First-principles data

Calculations on N1 Nb1 (P6_3mc) with WC yield a ΔH_f of -0.9 eV per atom. As measured, N1 Nb1 (phase not stated) has a formation enthalpy of -59 kcal/mol (298 K).
Calculations on Nb1 S4 Sb1 (P-6m2) with r²SCAN+rVV10 (remark: doubtful: it includes the strain energy of another functional's geometry) yield a ΔH_f of -0.6 eV per atom.
Calculations on B2 Fe1 Ni1 (Amm2) (-1.5% (001) biaxial strain) with PW91 yield a net spin moment of 0.2 Bohr magnetons per atom.
Calculations on α-ZrNCl (Pmmn) with PBE+D3(BJ) yield a crystallographic density D_x of 3.984 g/cm³, an average distance from each atom to its closest neighbor of 2.296 Å, a unit-cell parameter a of 3.529 Å, a unit-cell edge length b of 4.124 Å, a cell length c of 8.059 Å and a mean distance d_avg of the 2 nearest atoms from the Cl site of 2.608 Å.
Calculations on Au3 Cu1 Sn4 (Pmma) (uniaxial [001] strain of +1%) with SevenNet-0 (machine-learned potential) yield a mean atomic volume of 23 Å³/atom.
Calculations on ordered Hf0.5Ti0.5O2 (Pc) (-0.5% (010) biaxial strain) with DFT-PBEsol yield a computed bandgap of 3.2 eV. When Hf0.5Ti0.5O2 (orthorhombic, Pbcn) is measured, the optical gap is 3.42 eV (film, annealed, indirect allowed transition, XPS Hf:Ti 0.38:0.62, optical absorption).
Calculations on ordered W0.75Mo0.25O3 (Pmm2) (uniaxial [010] strain of +1.5%) with DFT-HSE06 yield a computed bandgap of 1.4 eV.
Calculations on Hf1 Pd1 Se4 (P2/m) with rev-vdW-DF2 yield a mean atomic volume of 23 Å³/atom.
Calculations on Cr1 Mn1 O8 V2 (C2/m) with DFT (LDA) yield a net spin moment of 0.6 Bohr magnetons per atom.
With SevenNet-0 (machine-learned potential), we obtain for In3 P1 Sb2 (I4/mmm) a ΔH_f of 0.0 eV per atom.
With DFT (LDA), we obtain for monoclinic ZrO2 (P2_1/c) (remark: doubtful: it includes the strain energy of another functional's geometry) a total energy with respect to the Pca21 structure of -12.04 meV per atom.
Calculations on O3 Pb1 Ti1 (P4mm) (+2.4% (001) biaxial strain) with DFT (LDA) yield a computed min. direct gap of 1.541 eV.
With PBE+D3(BJ), we obtain for S3 Sb2 (C2/m) an orientationally averaged effective hole mass (harmonic average) of 0.411 m0.
Calculations on Ti2P4Te (P-6m2) with PET-OMAD-S (machine-learned potential) yield a minimum optical phonon frequency ω_min at the Γ point (imaginary modes negative) of -144.7 1/cm.
With SevenNet-l3i5 (machine-learned potential), we obtain for C1 Hf1 N1 Zr1 (P4/mmm) (remark: without LO-TO splitting) an ω_max(Γ) of 513 1/cm.
Calculations on Fe5 Ni3 Pt2 (P4/mmm) (+1% (001) biaxial strain) with DFT-PBEsol yield a mean atomic volume of 12 Å³/atom.
Calculations on Hf1 O9 Pb3 Ti2 (P4mm) with SevenNet-l3i5 (machine-learned potential) yield a stiffness matrix element C44 of 20.91 GPa, a Poisson's ratio (Voigt–Reuss–Hill average) of 0.304, a polycrystalline longitudinal sound velocity of 3.344 km/s, a S-wave velocity of the polycrystalline material of 1.775 km/s and a Debye temperature derived from elastic moduli of 244.1 K.
Calculations on WTiAl10 (P312) (-3% uniaxial strain along [0001]) with DFT-PBEsol yield a unit-cell parameter a of 4.945 Å, a cell length c of 8.689 Å, a crystallographic density D_x of 4.527 g/cm³, an average distance from each atom to its closest neighbor of 2.714 Å, a minimum first-shell distance around Al of 2.702 Å and a longest Al bond length in the first coordination shell of 2.901 Å.
With PBE+U, we obtain for Li2 Nb1 O6 Sb1 (R-3) an average electron effective mass of 0.71 m0.
Calculations on MgCo2Mn2O8 (Imm2) with PBE+U yield a mean atomic volume of 11 Å³/atom.
With PBE+D3(BJ), we obtain for Cl4 Zr1 (P2/c) a unit-cell parameter a of 6.326 Å, a unit-cell edge length b of 7.406 Å, a cell length c of 6.209 Å, a crystallographic density D_x of 2.809 g/cm³, an average distance from each atom to its closest neighbor of 2.395 Å and a conventional-cell β of 108.7 degrees. As measured, it has a = 6.361, b = 7.407, c = 6.256 Å (X-ray diffraction, on the paper's own axes) and a density of 2.8 g/cm³ (specific gravity).
With DFT-PBEsol, we obtain for Al2 As1 Ga6 P7 (P3m1) (+2.25% (0001) biaxial strain) an orientationally averaged effective hole mass (harmonic average) of 0.311 m0, an E(ε) − E(0) of 11.59 meV per atom and an avg. in-plane stress (+ = tension) of 4.000 GPa.
Calculations on Hf2InC MAX phase (under biaxial strain of +4.5% in the (0001) plane, other dimensions fixed) with DFT-PBE yield a density of states within about 0.2 eV of the Fermi energy of 0.259 states/eV per atom and an avg. in-plane stress (+ = tension) of 12.59 GPa.
Calculations on CdZnSe2 (P3m1) with PET-OMat-S (machine-learned potential) (remark: without LO-TO splitting) yield an ω_max(Γ) of 195 1/cm.
Calculations on Ba1 Ga1 Ge1 H1 (P3m1) (+1.5% (11-20) biaxial strain) with DFT-PBE yield a unit-cell parameter a of 4.417 Å, a cell length c of 5.308 Å, a crystallographic density D_x of 5.252 g/cm³ and a strain component in the direction normal to (11-20) of -0.578 %. Measurements on unstrained Ba1 Ga1 Ge1 H1 (P3m1) find a = 4.334, c = 5.189 Å (diffraction).
With revTPSS, we obtain for Al1 O4 Sc1 Zn1 (R3m) (under biaxial strain of -3% in the (0001) plane, other dimensions fixed) a computed bandgap of 3.4 eV.
Calculations on Mg1 Zr1 (P-6m2) with DFT-PBE yield a minimum optical phonon frequency ω_min at the Γ point (imaginary modes negative) of 108.7 1/cm.
With DFT-PBEsol, we obtain for L10 NiCu a mean Fermi velocity ⟨v_F⟩ of 2.520 10⁵ m/s.
Calculations on WMoSTe2Se (Pmn21) with PBE+D3(BJ) yield an orientationally averaged effective hole mass (harmonic average) of 1.116 m0.
With SevenNet-l3i5 (machine-learned potential), we obtain for Mg1 O8 Tc4 (R-3m) a mean atomic volume of 12 Å³/atom.
With revTPSS, we obtain for wurtzite-stannite MgCu2SiSe4 (uniaxial [100] strain of -4.5%) an average electron effective mass of 0.15 m0.
With HSE06@PBE, we obtain for Ba1 O6 Pb1 Zr2 (P4/mmm) a computed bandgap of 4.7 eV.